DFT results

BN [F-43m], +2.4% strain applied along the [110] axis | PET-OMat-S (machine-learned potential) | mean lattice thermal conductivity at 300 K: 678.9 W/(m K) | mean lattice thermal conductivity at 300 K with a single isotope of each element: 1404 W/(m K); vs experiment: unstrained BN (F-43m): thermal conductivity = 760 W/(m K) (300 K)
zinc-blende BeSe [F-43m], under 6 GPa pressure | PET-OMat-S (machine-learned potential) | mean lattice thermal conductivity at 300 K: 133.3 W/(m K) | mean lattice thermal conductivity at 300 K with a single isotope of each element: 311.7 W/(m K)
PbSb2O6-type CaSb2O6 | PET-OMAD-S (machine-learned potential) | mean lattice thermal conductivity at 300 K: 10.37 W/(m K) | lattice thermal conductivity across the c axis at 300 K: 13.26 W/(m K) | lattice thermal conductivity along the c axis at 300 K: 4.574 W/(m K) | mean lattice thermal conductivity at 300 K with a single isotope of each element: 10.47 W/(m K)
Ga3AlN4 [P3m1] | PET-MAD-S 1.6 (machine-learned potential) | mean lattice thermal conductivity at 300 K: 143.8 W/(m K) | lattice thermal conductivity across the c axis at 300 K: 162.7 W/(m K) | lattice thermal conductivity along the c axis at 300 K: 106.0 W/(m K) | mean lattice thermal conductivity at 300 K with a single isotope of each element: 159.2 W/(m K)
cubic BAs, -1.5% strain applied along the [110] axis | PET-MAD-S 1.6 (machine-learned potential) | mean lattice thermal conductivity at 300 K: 1205 W/(m K) | mean lattice thermal conductivity at 300 K with a single isotope of each element: 1369 W/(m K); vs experiment: unstrained BAs (zincblende, F-43m): thermal conductivity = 1300 W/(m K) (single crystal, 298 K, nearly defect-free)
PtRb2C2 [P-3m1], biaxially strained by -1.5% in the (0001) plane | PET-OMat-S (machine-learned potential) | mean lattice thermal conductivity at 300 K: 6.586 W/(m K) | lattice thermal conductivity across the c axis at 300 K: 1.484 W/(m K) | lattice thermal conductivity along the c axis at 300 K: 16.79 W/(m K) | mean lattice thermal conductivity at 300 K with a single isotope of each element: 6.641 W/(m K)
ZnNaAs [P4/nmm], biaxially strained by -0.75% in the (001) plane | PET-MAD-S 1.6+D3(BJ) (machine-learned potential) | mean lattice thermal conductivity at 300 K: 3.285 W/(m K) | lattice thermal conductivity across the c axis at 300 K: 3.895 W/(m K) | lattice thermal conductivity along the c axis at 300 K: 2.065 W/(m K) | mean lattice thermal conductivity at 300 K with a single isotope of each element: 3.312 W/(m K)
La2O2Se [P-3m1], +0.75% strain applied along the [0001] axis | PET-MAD-S 1.6 (machine-learned potential) | mean lattice thermal conductivity at 300 K: 8.134 W/(m K) | lattice thermal conductivity across the c axis at 300 K: 8.547 W/(m K) | lattice thermal conductivity along the c axis at 300 K: 7.310 W/(m K) | mean lattice thermal conductivity at 300 K with a single isotope of each element: 8.300 W/(m K)
AlAs, biaxially strained by +2% in the (111) plane | PET-MAD-S 1.6+D3(BJ) (machine-learned potential) | mean lattice thermal conductivity at 300 K: 85.67 W/(m K) | lattice thermal conductivity across the c axis at 300 K: 85.67 W/(m K) | lattice thermal conductivity along the c axis at 300 K: 85.67 W/(m K) | mean lattice thermal conductivity at 300 K with a single isotope of each element: 85.67 W/(m K); vs experiment: unstrained AlAs (F-43m): thermal conductivity = 84 W/(m K) (bulk, approximate value), thermal conductivity = 0.91 W/(cm K), thermal conductivity = 91 W/(m K) (300 K, handbook value)
calcite-type ScBO3, under 4.5 GPa pressure | PET-MAD-S 1.6 (machine-learned potential) | mean lattice thermal conductivity at 300 K: 17.38 W/(m K) | lattice thermal conductivity across the c axis at 300 K: 17.04 W/(m K) | lattice thermal conductivity along the c axis at 300 K: 18.05 W/(m K) | mean lattice thermal conductivity at 300 K with a single isotope of each element: 17.54 W/(m K); vs experiment: ScBO3 (R-3c) at ambient pressure: thermal conductivity = 23 W/(m K) (along c, 300 K, absolute steady-state longitudinal heat flow)
AlBAs2 [P-4m2] | PET-OMAD-S (machine-learned potential) | mean lattice thermal conductivity at 300 K: 77.68 W/(m K) | lattice thermal conductivity across the c axis at 300 K: 84.13 W/(m K) | lattice thermal conductivity along the c axis at 300 K: 64.78 W/(m K) | mean lattice thermal conductivity at 300 K with a single isotope of each element: 78.79 W/(m K)
LiF, under 3 GPa pressure | DFT (PBEsol) | mean lattice thermal conductivity at 300 K: 18.75 W/(m K) | mean lattice thermal conductivity at 300 K with a single isotope of each element: 18.91 W/(m K); vs experiment: LiF (Fm-3m) at ambient pressure: thermal conductivity = 0.113 W/(cm K) (single crystal, at 273 or 293 K)
PtK2C2 [P-3m1] | PET-OMAD-S (machine-learned potential) | mean lattice thermal conductivity at 300 K: 6.218 W/(m K) | lattice thermal conductivity across the c axis at 300 K: 2.025 W/(m K) | lattice thermal conductivity along the c axis at 300 K: 14.60 W/(m K) | mean lattice thermal conductivity at 300 K with a single isotope of each element: 6.288 W/(m K)
GeSiC2 [R3m], biaxially strained by +1% in the (0001) plane | PET-OMAD-S+D3(BJ) (machine-learned potential) | mean lattice thermal conductivity at 300 K: 172.2 W/(m K) | lattice thermal conductivity across the c axis at 300 K: 197.4 W/(m K) | lattice thermal conductivity along the c axis at 300 K: 121.9 W/(m K) | mean lattice thermal conductivity at 300 K with a single isotope of each element: 230.1 W/(m K)
hexagonal ZnTe [P63mc] | PET-OMat-S (machine-learned potential) | mean lattice thermal conductivity at 300 K: 12.67 W/(m K) | lattice thermal conductivity across the c axis at 300 K: 12.52 W/(m K) | lattice thermal conductivity along the c axis at 300 K: 12.98 W/(m K) | mean lattice thermal conductivity at 300 K with a single isotope of each element: 13.06 W/(m K); vs experiment: ZnTe (F-43m): thermal conductivity = 0.18 W/(cm K) (300 K, lattice part), thermal conductivity = 18 W/(m K) (300 K)
zinc-blende ZnS [F-43m], +0.5% uniaxial strain along [111] | PET-MAD-S 1.6 (machine-learned potential) | mean lattice thermal conductivity at 300 K: 42.23 W/(m K) | lattice thermal conductivity across the c axis at 300 K: 43.62 W/(m K) | lattice thermal conductivity along the c axis at 300 K: 39.46 W/(m K) | mean lattice thermal conductivity at 300 K with a single isotope of each element: 47.99 W/(m K); vs experiment: ZnS (cubic, F-43m): thermal conductivity = 27 W/(m K) (single crystal, undoped); unstrained ZnS (zincblende, F-43m): thermal conductivity = 26.4 W/(m K) (273 K, natural mineral)